Within rVV10, a neutral selenium vacancy (V_{Se}) (next to 3 Ge) in Ge3 Se3 Sn1 Te1 [Pm, No. 6] (32-atom cell) is found to have a mean outward shift of the defect site's first shell of neighbours of -0.420 Å and a largest shift of a host atom of 0.642 Å.

A (110)-oriented surface of half-Heusler LuPtBi (7.1 Å film) was studied in optB88-vdW (remark: doubtful: it includes the strain energy of another functional's geometry), where its surface energy equals 1.14 J/m².

A (110)-oriented surface of Co3 Fe2 Ga1 [P4/mmm, No. 123] (6.0 Å film) was studied in DFT (PBEsol), where its spin polarisation near the Fermi level equals -47.63 % and its largest spin moment on one atom equals 2.772 μB.

Within r2SCAN+D3(BJ)-ATM, a neutral interstitial hydrogen atom (H_{i}) in Hf1 N8 Zr7 [C2/m, No. 12] (32-atom cell) is found to have a density of states within about 0.4 eV of the Fermi level of 0.314 states/eV per atom.

Cd2 O6 Sn1 Ti1 [R3, No. 146] was studied in DFT (PBEsol), where its volume equals 12.4 Å³ per atom.

A (010)-oriented surface of Co4 Hf1 Si4 Zr1 [C2/m, No. 12] (5.6 Å film) was studied in DFT (PBE), where its work function equals 4.52 eV.

A freestanding sheet of CdCl2-type cadmium bromide (2 layers) was studied in MS2, where its ionization energy equals 7.46 eV.

Within PET-OMat-S (machine-learned potential), a (001)-oriented surface of Si6 Ta2 W1 [C222, No. 21] (13.0 Å film) is found to have a surface energy of 1.91 J/m².

tantalum disulfide [R-3m, No. 166] was studied in rev-vdW-DF2, where its formation energy equals -1.28 eV per atom. As measured, TaS2 (phase not stated) has a formation enthalpy of -84.6 kcal/mol (298 K).

SnBiSbTe4 [R3m] was studied in HSEsol, where its computed band gap equals 0.43 eV.

Within PBE+D3(BJ), Bi1 S3 Sb1 [Cm, No. 8] is found to have a lattice constant a of 14.30 Å, a lattice constant b of 3.845 Å, a lattice constant c of 8.826 Å, a density of 5.859 g/cm³, a mean distance to the nearest neighbour of 2.579 Å and a β of the conventional cell of 94.16 °.

Silicon-site aluminum (Al_{Si}) in Pt1 Si1 Ti1 [Pnma, No. 62] (1 in 8) was studied in DFT (PBEsol), where its substitution energy equals 0.81 eV.

A (10-10)-oriented surface of potassium aluminum molybdate [P-3m1, No. 164] (9.7 Å film) was studied in HSE06@PBE, where its electron affinity equals 5.42 eV.

Within DFT (PBEsol), a (001)-oriented surface of Co1 Fe2 O3 [I4/mmm, No. 139] (12.6 Å film) is found to have a surface energy of 0.56 J/m².

A neutral antimony vacancy (V_{Sb}) in breithauptite (nickel antimonide) [P63/mmc, No. 194] (48-atom cell, Sb-rich) was studied in SevenNet-0 (machine-learned potential), where its formation energy equals 1.64 eV.

Mo1 Se4 W1 [Pmmn, No. 59] was studied in r2SCAN+rVV10, where its computed band gap equals 1.00 eV. Experimentally, Mo0.5W0.5Se2 (monolayer, P63/mmc) has an optical gap of 1.63 eV (monolayer, 12 K, photoluminescence).

Within PET-OMat-S (machine-learned potential), phosphorus-site arsenic (As_{P}) (next to 2 Ga and 2 In) in Ga1 In3 P4 [Amm2, No. 38] (under +2.25% of biaxial strain in the (001) plane, 1 in 16) is found to have a substitution energy of -0.03 eV.

Within DFT (PBEsol), a neutral gold vacancy (V_{Au}) (next to 3 Ag, 6 Au and 2 In) in Ag1 Au3 In1 [P3m1, No. 156] (30-atom cell, from the pure elements) (remark: doubtful) is found to have a formation energy of 0.31 eV.

Magnesium-site silver (Ag_{Mg}) in Ca1 F4 Mg1 [Cmmm, No. 65] (1 in 4) was studied in revPBE+D3(BJ) (remark: doubtful: it includes the strain energy of another functional's geometry), where its substitution energy equals 7.50 eV.

A neutral In vacancy in YInO3 [R32] (30-atom cell, from the pure elements) was studied in r2SCAN meta-GGA, where its formation energy equals 9.39 eV.

A (100)-oriented surface of Ga2 P1 Sb1 [Pmn21, No. 31] (8.3 Å film) was studied in DFT (PBE), where its ionization energy equals 5.09 eV.

Within revPBE+SOC, the (11-20) surface of alpha-GeTe [R3m] (8.3 Å film) is found to have an ionization energy of 4.43 eV.

A freestanding sheet of zinc tungstate [C2/c, No. 15] (2 layers) was studied in DFT-LDA, where its cleavage energy equals 0.44 J/m².

Within DFT (PBEsol), Al3 Bi1 Ga1 Sb3 [Pmm2, No. 25] is found to have a volume of 29.8 Å³ per atom.